Calculated properties

MACE-MPA-0 (machine-learned potential) run on CrSiO4 (Cmmm) finished: lowest optical phonon at the zone centre (negative if imaginary) = 152.6 cm⁻¹
PBEsol run on TiSrN2 (P4/nmm) finished: lowest optical phonon at the zone centre (negative if imaginary) = 112.0 cm⁻¹
PBE+D3(BJ) run on zinc-blende CuCl (F-43m), under biaxial strain of +0.75% in the (110) plane finished: lowest optical phonon at the zone centre (negative if imaginary) = 155.9 cm⁻¹
LDA run on α-cristobalite SiO2 (P43212) finished: lowest optical phonon at the zone centre (negative if imaginary) = 45.80 cm⁻¹, mean electronic relative permittivity = 2.315, long-wavelength refractive index (mean over directions) = 1.521, birefringence (extraordinary less ordinary index) = -0.005 [measured: electronic permittivity 2.2 (along c), refractive index 1.48 (α-cristobalite, at 589 nm, single value listed), size of the birefringence 0.003 (α-cristobalite, at 589 nm, approximate value)]
MACE-MPA-0 (machine-learned potential) run on GeIn2S2Te2 (I-4m2) finished: lowest optical phonon at the zone centre (negative if imaginary) = -131.1 cm⁻¹
MACE-MPA-0 (machine-learned potential) run on TaRuS4 (P21/c) finished: lowest optical phonon at the zone centre (negative if imaginary) = -79.82 cm⁻¹
PBE run on InScN2 (P-3m1), uniaxial strain ε = +1.2% along [0001] finished: lowest optical phonon at the zone centre (negative if imaginary) = 70.40 cm⁻¹
PBEsol run on RbCsCl2 (P-3m1), under biaxial strain of +3% in the (0001) plane finished: lowest optical phonon at the zone centre (negative if imaginary) = 41.14 cm⁻¹, mean electronic relative permittivity = 2.416